DFT results

PET-OMat-S (machine-learned potential) run on V₃CP (Cmcm), +1% equibiaxial strain in (001), other strain components zero finished: energy difference ΔE with respect to the unstrained lattice = 3.208 meV per atom, average in-plane stress (σxx + σyy)/2 (tensile > 0) = 4.420 GPa
DFT (PBEsol) run on zirconium tantalum boride (ZrTa₅B₆) (C2/m), (001) plane strained biaxially by +2% finished: volume = 12.6 A^3/atom
MACE-MPA-0 (machine-learned potential) run on intermetallic Nb₄MoGa (P4/mcc) finished: ΔHf = 0.01 eV/atom
RPA@r²SCAN run on MgSiO₃ post-perovskite finished: ΔHf = -2.90 eV/atom [measured: MgSiO3 (enstatite (orthorhombic), Pbca): formation enthalpy -1545.6 kJ/mol, or -3.2037 eV/atom (298.15 K)]
HSE06 hybrid DFT run on NbMoC2 (P-6m2) finished: ΔHf = -0.20 eV/atom
HSE06 hybrid DFT run on ordered Cd₀.₂₅Mg₀.₅Zn₀.₂₅S (P3m1), P3m1-type order, 10% pairs of dissimilar atoms finished: calculated electronic band gap = 2.74 eV
DFT (PBEsol) run on barium lanthanum manganese sulfide (BaLaMn₂S₅) (P4/mmm), pressure: 8 GPa finished: relative volume variation = -12.88 %
PET-OMat-S (machine-learned potential) run on hafnium indium nitride (Hf₂InN) (R3̄m), uniaxial [112̄0] strain of +2% finished: energy difference ΔE with respect to the unstrained lattice = 3.636 meV per atom, σ_uniaxial (tensile > 0) = 3.488 GPa
OFR2 run on Ti2Pt3S3Se7 (P3m1), at 3 GPa finished: electronic density of states near the Fermi level (within about 0.4 eV) = 0.285 states/eV per atom
r2SCAN meta-GGA run on Zr5NbC2As2 (Amm2) finished: theoretical density = 7.122 g/cm3, average nearest-neighbor distance = 2.359 Å, lattice parameter a = 8.561 Å, lattice parameter b = 3.487 Å, c-axis length = 11.29 Å, avg. NN distance at the Zr site (2 neighbors) = 2.326 Å
DFT (PBEsol) run on ScPdCu3Ni (R3m), +1.5% biaxial strain in the (0001) plane, other dimensions held finished: electronic density of states near the Fermi level (within about 0.2 eV) = 0.453 states/eV per atom, energy difference ΔE with respect to the unstrained lattice = 6.196 meV per atom, average in-plane stress (σxx + σyy)/2 (tensile > 0) = 5.091 GPa
r2SCAN meta-GGA run on intermetallic Ru₃Co₂ (I4/mmm), uniaxial [001] strain of +1.2% (remark: doubtful: it relaxed to a cell whose proportions differ from the given one's by over 8%) finished: electronic density of states near the Fermi level (within about 0.2 eV) = 1.019 states/eV per atom, near-EF spin polarization = -23.45 %, maximum spin magnetic moment on a single atom = 2.047 μ_B, orbital moment m_orb of the most strongly magnetic element = 0.079 μ_B, energy difference ΔE with respect to the unstrained lattice = 1.137 meV per atom, σ_uniaxial (tensile > 0) = 1.930 GPa
DFT (PBEsol) run on MgV2O5 (Cmcm), +2.4% uniaxial strain along [001] finished: volume = 12.7 A^3/atom
DFT (PBEsol) run on potassium lanthanum tin oxide (KLaSn₂O₆) (P4/mmm) finished: volume = 13.4 A^3/atom
DFT (PBEsol) run on TiIrCuIn (F-43m) finished: C44 = 68.95 GPa, νH = 0.414
HSE06 hybrid DFT run on Pb3ZnS4 (P4/mmm) finished: calculated lowest direct band-gap energy E_dir = 0.793 eV
MACE-MPA-0 (machine-learned potential) run on lanthanum tin nitride (La₆Sn₃N₂) (I4/mmm) finished: volume = 29.6 A^3/atom
SevenNet-l3i5 (machine-learned potential) run on NaSr₂Ca₂B₃N₆ (Fmmm) finished: volume = 14.6 A^3/atom
DFT (PBEsol) run on Ge5Si4C (Imm2), +3% biaxial strain in the (001) plane finished: electronic density of states near the Fermi level (within about 0.2 eV) = 0.090 states/eV per atom, energy difference ΔE with respect to the unstrained lattice = 15.89 meV per atom, average in-plane stress (σxx + σyy)/2 (tensile > 0) = 4.327 GPa
r2SCAN meta-GGA run on stannite Cu₂CoGeSe₄ (remark: not the ground state) finished: theoretical density = 5.591 g/cm3, average nearest-neighbor distance = 2.394 Å, lattice parameter a = 5.547 Å, c-axis length = 11.09 Å, avg. NN distance at the Co site (4 neighbors) = 2.414 Å [measured: density 5.55 g/cm³ (tetragonal, experimental density)]
DFT (PBEsol) run on vanadium nickel arsenide (VNi₅As) (P4/mmm) finished: magnetization M = 0.13 μB/atom
rVV10 run on CH7Ga3O (P-1) finished: lattice parameter b = 6.820 Å, c-axis length = 8.622 Å, theoretical density = 2.331 g/cm3, average nearest-neighbor distance = 1.506 Å, smallest first-neighbour distance of hydrogen = 1.553 Å, longest H–neighbour distance in the first coordination sphere = 1.758 Å
MS0 run on lanthanum boride (LaB₆) (Pm3̄m) finished: volume = 10.1 A^3/atom [measured: volume 10.26 Å³/atom (diffraction)]
r2SCAN meta-GGA run on ordered PbS₀.₂Te₀.₈ (R3̄m), (112̄0) plane strained biaxially by +2.25% finished: directional harmonic mean hole mass ⟨1/mh*⟩⁻¹ = 0.152 m_0, energy difference ΔE with respect to the unstrained lattice = 8.129 meV per atom, average in-plane stress (σxx + σyy)/2 (tensile > 0) = 1.681 GPa